First-principles data

1. In5BN4P2 in P3m1, -2% biaxial strain in the (0001) plane: DFT (PBEsol) mean atomic volume 15.9 Å³ per atom
2. SnGeSSe in Pm, monoclinic, +0.75% shear strain between [010] and [100]: GLLB-SC calculated direct gap Eg,dir 1.477 eV
3. MoTiC2 in P3m1, trigonal: DFT (PBE) (remark: doubtful: it includes the strain energy of another functional's geometry) enthalpy of formation -0.11 eV/atom
4. W3MoSe4Te4 in Cm, monoclinic, -0.8% biaxial strain in the (100) plane: optB88-vdW calculated band gap 0.66 eV
5. HfSn3Se8 in Pmmm, orthorhombic: DFT (PBEsol) enthalpy of formation -0.38 eV/atom
6. Pb3CdSeTe3 in Pmmm, orthorhombic, -3.6% uniaxial strain along [010]: DFT (PBEsol) maximum first-shell bond length around lead 3.230 Å, average lateral strain 0.267 %
7. MgEu in Pm-3m, cubic, -3% uniaxial strain along [001]: DFT (PBE) D_calc 4.616 g/cc, avg. NN distance rNN 3.455 Å, minimum distance from Mg to its nearest neighbors 3.455 Å, maximum first-shell bond length around magnesium 3.455 Å, average lateral strain 1.086 %
8. Cu2InGaO4 in P-3m1, trigonal, +1.2% biaxial strain in the (0001) plane: MACE-MPA-0 (machine-learned potential) E(ε) − E(0) 2.477 meV atom⁻¹, average in-plane stress (σxx + σyy)/2 (tensile > 0) 2.521 GPa
9. NbMn2Al in Fm-3m, cubic: WC net magnetization 0.49 μB/atom
10. LiMg2 in P63/mmc, hexagonal, +2% uniaxial strain along [0001]: MEAM (force field) mean atomic volume 22.0 Å³ per atom
11. ordered MoS1.25Te0.75 in Pm, monoclinic: PBE+D3(BJ) mean atomic volume 19.8 Å³ per atom
12. Sc2AlBiO6 in R3, rhombohedral: SevenNet-0 (machine-learned potential) elastic constant C44 61.90 GPa, Poisson's ratio (Hill) 0.324, aggregate compressional wave velocity VP 6.362 km s⁻¹, shear sound speed (polycrystalline) 3.249 km s⁻¹, Debye temperature derived from elastic moduli 471.5 K
13. LiCrS2 in C2/m, monoclinic, +1.6% biaxial strain in the (001) plane, other dimensions held: DFT (r2SCAN) net magnetization 0.00 μB/atom
14. ordered Hf0.5Zr0.5O2 in Pmmn, orthorhombic, +1.6% biaxial strain in the (001) plane: DFT (PBE) E(ε) − E(0) 9.232 meV atom⁻¹, average in-plane stress (σxx + σyy)/2 (tensile > 0) 8.314 GPa
15. MgZnO2 in R-3m, +2% uniaxial strain along [0001], other dimensions held: rigid-ion Morse (force field) E(ε) − E(0) 3.760 meV atom⁻¹, stress along the uniaxial loading direction (positive for tension) 6.426 GPa
16. MnFe2Al in I4/mmm, tetragonal, -0.75% biaxial strain in the (100) plane: DFT (PBE) net magnetization 0.00 μB/atom; vs experimental value: unstrained MnFe2Al (Fm-3m): saturation moment per atom = 0.295 μB (spontaneous magnetisation)
17. SnZr3Ge4 in P3m1: DFT-LDA calculated band gap 0.00 eV
18. CsCl-type CsI: PBE0@PBE calculated band gap 5.46 eV; vs experimental value: band gap = 6.37 eV
19. HfMo5CN5 in P3m1, trigonal, -4.5% biaxial strain in the (11-20) plane, other dimensions held: DFT (PBEsol) DOS near EF (about ±0.4 eV) 0.356 states/eV per atom, E(ε) − E(0) 129.1 meV atom⁻¹, average in-plane stress (σxx + σyy)/2 (tensile > 0) -50.15 GPa
20. ordered Sc0.75Al0.25N in Cmmm, orthorhombic, +2% uniaxial strain along [001]: DFT-LDA (remark: without LO-TO splitting) ω_max(Γ) 700 1/cm
21. Cd5SeTe4 in R3m, -1.2% biaxial strain in the (0001) plane: PET-OMat-S (machine-learned potential) mean atomic volume 34.5 Å³ per atom
22. Fe2RhNi in P4/mmm, tetragonal, +1.5% uniaxial strain along [001], other dimensions held: DFT (PBE) net magnetization 1.90 μB/atom
23. ordered AlP0.5As0.5 in R-3m, rhombohedral: SevenNet-l3i5 (machine-learned potential) (remark: without LO-TO splitting) ω_max(Γ) 293 1/cm
24. YNbO4 in P2/c, -2% biaxial strain in the (010) plane: DFT (PBEsol) low-frequency dielectric constant 16.3
25. Ga6Se7 in P21/m: DFT (PBEsol) (remark: doubtful: it includes the strain energy of another functional's geometry) enthalpy of formation -0.40 eV/atom
26. L10 NiFe in P4/mmm: DFT (PBEsol) (remark: without LO-TO splitting) ω_max(Γ) 299 1/cm
27. SnSe, isolated sheet, +1.5% biaxial strain in its plane: HSEsol ionization potential (IP) 4.92 eV
28. M'-GdTaO4, +2% biaxial strain in the (001) plane: DFT (PBEsol) mean atomic volume 12.8 Å³ per atom; vs experimental value: unstrained GdTaO4 (P2/c): volume = 12.61 Å³/atom (diffraction)
29. TiGeSi in Fdd2, orthorhombic, at 3 GPa: DFT-LDA calculated band gap 0.00 eV
30. AlPS4 in I222, orthorhombic: r²SCAN+D3(BJ) calculated direct gap Eg,dir 3.049 eV
31. SnGe2O6 in C2, monoclinic, -2% biaxial strain in the (010) plane: DFT (PBEsol) mean atomic volume 14.3 Å³ per atom
32. Cs2TaNbO6 in Pmm2, orthorhombic: DFT (PBEsol) (remark: doubtful: it includes the strain energy of another functional's geometry) enthalpy of formation -2.56 eV/atom